r2SCAN meta-GGA predicts that EuMgSi [#62] has a magnetization M of 2.33 μB/atom. As measured, it has a saturation moment per atom of 2.3 μB (powder, 3 K, vibrating sample magnetometry).
r²SCAN+rVV10 predicts that NbS2 [P-6m2] has a NN Nb–S separation of 2.48 angstrom.
r²SCAN+U predicts that Mn2O(PO4) [#15] has a principal component of the electric field gradient at the phosphorus site of 2.32 ×10²¹ V/m² and a ηQ(P) of 0.47.
r²SCAN+U predicts that LiTlUBr6 [#163] has a hole effective mass in the ab plane of 1.5 m₀ and a c-axis hole effective mass of 2.8 m₀.